Sc₅In₂N₇ in I4/mmm, pressure: 3 GPa
functional: GGA-PBEsol
average volume per atom: 11.5 Å³ per atom

CoAgCu in P3m1
functional: MACE-MPA-0 (machine-learned potential)
remark: not the ground state
average volume per atom: 13.8 Å³ per atom

Sn₃S₂Se₄ in P3m1
functional: PBE+D3(BJ)
average volume per atom: 24.5 Å³ per atom

Cd₃HgZn₂Se₆ in P3m1
functional: optB88-vdW
average volume per atom: 27.9 Å³ per atom

InGaO₃ in Pnma
functional: GGA-PBEsol
average volume per atom: 10.6 Å³ per atom
experimental value: InGaO3 (P63/mmc): volume 11.42 Å³/atom (diffraction)

CsH2PO4 in P21/m, -1.5% uniaxial strain along [001]
functional: PET-MAD-S 1.6 (machine-learned potential)
average volume per atom: 14.4 Å³ per atom
experimental value: unstrained CsH2PO4 (P21/m): volume 14.67 Å³/atom (diffraction)

ScMn₆Sn₃Si₃ in P-6m2, (0001)-plane biaxial strain: +2.4%
functional: PET-OMat-S (machine-learned potential)
average volume per atom: 15.8 Å³ per atom

Na₆CS in P-6m2
functional: GGA-PBEsol
average volume per atom: 21.1 Å³ per atom